TPSS gives rock salt NaBr a K0 of 18 GPa. In experiments on it, the bulk modulus is 20.31 GPa (NaCl structure, Murnaghan fit to 45 kbar, piston displacement compression).

PBE predicts that the (10-10) surface of PdNi in R-3m (3.9 Å film) has an electronic density of states near the Fermi level (within about 0.2 eV) of 1.734 states/eV per atom, a spin polarisation of the electronic states near the Fermi level of -71.85 % and a maximum site-projected spin moment of 0.922 μ_B.

LAK gives rhombohedral ScInO3 in R3c, No. 161 a cell volume per atom of 12.6 A^3/atom.

PBE gives Ca2TiSnO6 in P4/mmm (remark: doubtful) an electron effective mass of 1.85 m₀.

r²SCAN+D3(BJ) gives a neutral Li interstitial in chalcopyrite LiInTe2 in I-42d (32-atom cell, from the pure elements) (remark: doubtful: it includes the strain energy of another functional's geometry) a ΔEf of -0.21 eV.

PBE predicts that the (001) surface of monoclinic MgTiO3 in C2/m, No. 12 (6.4 Å thick layer) has an E_vac − E_CBM of 3.82 eV.

HSE06@PBE gives the (110) surface of chalcopyrite ZnSiP2 in I-42d, No. 122 (13.4 Å thick layer) an E_vac − E_CBM of 4.46 eV.

PBEsol predicts that the neutral Ba vacancy (site 1 of 2) in orthorhombic Ba2SrTi3O9 in Amm2, No. 38 (simulation box of 30 atoms) (remark: doubtful: the moment doesn't fit the electron count, so bands are partly filled on this k-mesh) has a net spin magnetisation per cell of 0.578 μ_B and a maximum site-projected spin moment of 0.053 μ_B.

PET-OMat-S (machine-learned potential) predicts that the (11-20) surface of rhombohedral MgZnTe2 in R3m, No. 160 (6.6 Å thick layer) has a surface formation energy of 0.28 J/m².

PBEsol predicts that cubic Li3Cu in Pm-3m, No. 221 has a mass density of 2.378 g/cc, a mean NN distance of 2.752 Å, a cell length a of 3.891 Å, an average bond length from Li to its 12 closest atoms of 2.752 Å and an average bond length from Cu to its 12 closest atoms of 2.752 Å.

r²SCAN gives N incorporated on the O sublattice in rhombohedral AuInO2 in R-3m, No. 166 (12.5% N doping) an electronic density of states near the Fermi level (within about 0.4 eV) of 0.354 states/eV per atom.

SCAN gives trigonal HfTi4S5Se5 in P3m1, No. 156 (remark: doubtful) an electronic density of states near the Fermi level (within about 0.4 eV) of 0.176 states/eV per atom.

LDA gives rhombohedral Al2AsSb in R3m, No. 160 (remark: without LO-TO splitting) a highest Γ-point phonon frequency of 362 cm^-1.

MACE-MPA-0 (machine-learned potential) gives monoclinic Co4HfZrSi4 in C2/m, No. 12 a lowest optical phonon frequency at Γ (imaginary shown as negative) of 70.58 cm^-1.

LDA predicts that Ga incorporated on the Zn sublattice (site 3 of 3) in trigonal MgZnO2 in P3m1, No. 156 (16.7% Ga doping) (remark: doubtful) has a net spin magnetisation per cell of 0.126 μ_B and a maximum site-projected spin moment of 0.050 μ_B.

LDA gives hcp Sc in P63/mmc a cell volume per atom of 22.5 A^3/atom. In the lab, it shows a volume of 25.00 Å³/atom (diffraction).

PBE predicts that the (101) surface of tetragonal Zr4AuP in P4/mcc, No. 124 (6.2 Å thick layer) has an electronic density of states near the Fermi level (within about 0.2 eV) of 1.144 states/eV per atom.

r²SCAN gives hexagonal ThHfPd6 in P63/mmc, No. 194 an electronic density of states near the Fermi level (within about 0.4 eV) of 0.217 states/eV per atom and a mixing enthalpy with respect to P63/mmc ThPd3 and P63/mmc HfPd3 of 33.15 meV/atom.

revPBE predicts that the (001) surface of monoclinic Te11Se in C2, No. 5 (11.8 Å thick layer) (remark: doubtful: it includes the strain energy of another functional's geometry) has a surface formation energy of 0.29 J/m².

PBE0 predicts that rhombohedral Na3LiSb2Nb2O12 in R3, No. 146 (remark: doubtful: it includes the strain energy of another functional's geometry) has a mixing enthalpy with respect to R3 Li2SbNbO6 and R3 Na2SbNbO6 of 16.48 meV/atom.

HSE06@PBE gives CaMgO4 in P21/c a calculated widest band gap in the vicinity of the Fermi level of 5.841 eV and a calculated occupied-unoccupied gap of 5.841 eV.

SCAN predicts that rhombohedral V3Cr3Si2 in R32, No. 155 has an electronic density of states near the Fermi level (within about 0.4 eV) of 0.535 states/eV per atom.

PBEsol gives Cd substituting for Al in AlAsN2O in Cc (1 in 6) a net spin magnetisation per cell of 1 μ_B and a maximum site-projected spin moment of 0.192 μ_B.

PBEsol predicts that the (11-20) surface of hexagonal MgReN2 in P63/mmc, No. 194 (4.3 Å thick layer) has a work function of 4.21 eV.

PBE+D3 predicts that the (100) surface of orthorhombic Ga4AlP5 in Imm2, No. 44 (7.8 Å thick layer) has a surface formation energy of 0.97 J/m².

rSCAN predicts that the (110) surface of cubic Ba3Sr in Fm-3m, No. 225 (6.8 Å thick layer) has a calculated E_gap of 0.00 eV.

PBEsol predicts that the neutral Mg vacancy (4-fold site) in trigonal Mg2AsI in P3m1, No. 156 (biaxial ε∥ = -0.75%, (0001) plane in the ordered lattice's basis, cell size 36 atoms) (remark: doubtful: the moment doesn't fit the electron count, so bands are partly filled on this k-mesh) has a calculated widest band gap in the vicinity of the Fermi level of 0.733 eV and a calculated occupied-unoccupied gap of 0.000 eV.

PBE predicts that Al incorporated on the Sn sublattice in rhombohedral ZnSnO3 in R32, No. 155 (1 out of 8) (remark: doubtful) has a substitutional energy of -1.50 eV.

optB88-vdW predicts that a neutral Fe self-interstitial in CdI2-type FeI2 (simulation box of 24 atoms) has an electronic density of states near the Fermi level (within about 0.4 eV) of 0.942 states/eV per atom, a spin polarisation of the electronic states near the Fermi level of -30.09 %, a net spin magnetisation per cell of 5.355 μ_B and a maximum site-projected spin moment of 3.348 μ_B.

PBE+D3(BJ) predicts that the (001) surface of rock-salt RbF in Fm-3m (11.5 Å film) (remark: doubtful: it includes the strain energy of another functional's geometry) has a surface formation energy of 0.27 J/m².

SevenNet-l3i5 (machine-learned potential) gives the (010) surface of orthorhombic LiNO2 in Imm2, No. 44 (12.9 Å thick layer) a surface formation energy of 0.21 J/m².

HSE06@PBE gives a 2D slab of rhombohedral Ta2Mo2O11 in R-3m, No. 166 (1 monolayer) a calculated lowest direct bandgap of 4.476 eV.